Computed values

- magnesium hafnium carbide (MgHf₂C) in P6₃/mmc: PBEsol resistivity ρ at 300 K 25.8 uOhm cm
- lanthanum copper germanide (La₂Cu₃Ge) in Pmm2: r2SCAN density of states within about 0.2 eV of the Fermi energy 0.537 states/eV per atom, free-carrier plasma energy averaged over all directions 3.131 eV, (ρλ)_avg over directions 21.17 10⁻¹⁶ Ω m²
- Cr₂Mn₃Al intermetallic in P4/mmm: HSE06 wavenumber of the lowest-lying optical phonon at the Brillouin zone centre (negative if imaginary) 157.7 cm^-1
- cadmium scandium indium oxide (Cd₂Sc₃InO₈) in R-3m, (0001)-plane biaxial strain: -2.4%: revM11 calculated direct gap Eg,dir 9.765 eV
- sodium aluminum phosphide (Na₃AlP₂) in Ibam: r²SCAN+SOC average volume per atom 22.3 Å³ per atom; vs expt.: volume 22.63 Å³/atom (diffraction)
- NbRh intermetallic in P4/mmm, +1.2% shear deformation between [100] and [001]: PBEsol (remark: without LO-TO splitting) highest phonon wavenumber at q = 0 (without LO–TO splitting) 222 cm^-1
- barium lead niobium oxide (BaPbNb₂O₆) in Fm-3m, P = 7.5 GPa: AM05 density of states within about 0.2 eV of the Fermi energy 0.288 states/eV per atom
- SnSi₃Ge₆ in Cm, P = 2 GPa: PBEsol wavenumber of the lowest-lying optical phonon at the Brillouin zone centre (negative if imaginary) 59.24 cm^-1